First-principles data

DFT-PBEsol run on Fe5RhPt2 (space group I4/mmm, tetragonal), +1% biaxial strain in the (001) plane finished: ε⊥ (normal to the (001) plane) = -1.193 %
DFT-HSE06 run on LiBa4TaNb2O12 (space group I4/mmm, tetragonal), on the lattice of LiSr4TaNb2O12 finished: calculated smallest valence-to-conduction band gap at the same k-point = 4.097 eV
SevenNet-l3i5 (machine-learned potential) run on BeZn2Se2Te (space group P3m1, trigonal) finished: volume = 23 Å³ per atom
r2SCAN+rVV10 run on CO2 (space group R-3c, rhombohedral) finished: effective mass of electrons = 0.70 mₑ
DFT (LDA) run on HgMgSe2 (space group R3m, rhombohedral), on the lattice of HgMgS2 finished: calculated smallest valence-to-conduction band gap at the same k-point = 0.523 eV
M05 run on SrRuFeO6 (space group P-31c, trigonal), -4.5% biaxial strain in the (0001) plane (remark: doubtful) finished: max. atomic spin moment ms = 2.639 μ_B
SCAN+rVV10 run on CrAl (space group P4/nmm, tetragonal) finished: volume = 13 Å³ per atom
r2SCAN+D3(BJ) run on FeNb2S6 (space group Cm), Cm order with 56% unlike pairs finished: DOS within ~0.4 eV of EF = 0.208 states/eV per atom, spin polarization P close to the Fermi level = -19.97 %, max. atomic spin moment ms = 1.233 μ_B, relative energy vs. the Cm ordering with 67% heteroatomic pairs = 26.18 meV/atom
DFT-PBEsol run on Sc2AsSb (space group Imma) finished: formation enthalpy = -1.2 eV per atom
mBEEF run on UPt2Si2 (space group I4/mmm, tetragonal) finished: volume = 16 Å³ per atom [lab value: UPt2Si2 (P4/nmm): volume = 17.07 Å³/atom (diffraction)]
r2SCAN0 run on AgAlS2O8 (space group C2/m, monoclinic) finished: calculated smallest valence-to-conduction band gap at the same k-point = 6.896 eV, median optical excitation energy = 15.83 eV
PET-OMAD-S (machine-learned potential) run on La2AsSb (space group Imma, orthorhombic) finished: S-wave velocity of the polycrystalline material = 1.454 km s⁻¹, Debye temperature ΘD from the average sound velocity = 155.2 K
WC run on HfZrSi2O8 (space group P-42m, tetragonal), on the lattice of HfZrTi2O8 finished: calculated band gap = 1.1 eV
MACE-MPA-0 (machine-learned potential) run on MgInMnCl6 (space group P312, trigonal) (remark: without LO-TO splitting) finished: highest optical phonon frequency at Γ = 236 cm⁻¹
MACE-MPA-0 (machine-learned potential) run on SmNiRuGe2 (space group I-4m2, tetragonal) finished: formation enthalpy = -0.7 eV per atom
MS-PBEl run on Mg2CoAl (space group P63/mmc) finished: volume = 17 Å³ per atom
DD-PBE0 run on Sr2ZrPbO6 (space group P2_1/c, monoclinic) finished: calculated band gap = 4.0 eV
DFT-r2SCAN run on simple cubic BaBiO3, at 6 GPa finished: DOS within ~0.2 eV of EF = 0.145 states/eV per atom
DFT-r2SCAN run on CaScCuS3 (space group Cmcm) finished: formation enthalpy = -1.8 eV per atom
DFT-r2SCAN run on Sr2BaBN3 (space group P4/mmm, tetragonal) finished: calculated smallest valence-to-conduction band gap at the same k-point = 0.463 eV
DFT-PBEsol run on GaAlPAs (space group P3m1), +1.5% biaxial strain in the (0001) plane finished: effective mass of electrons = 0.09 mₑ
r2SCAN+D3(BJ) run on In4Ga2Te3Se3 (space group P3m1, trigonal), -1.2% biaxial strain in the (0001) plane finished: volume = 30 Å³ per atom
r2SCAN+rVV10 run on C6H8Br2N2Ni (space group P2/c, monoclinic) (remark: doubtful) finished: hole eff. mass (directional harmonic avg.) = 2.892 mₑ
DFT-HSE06 run on AgScSiSe4 (space group I-4, tetragonal) finished: effective mass of electrons = 0.72 mₑ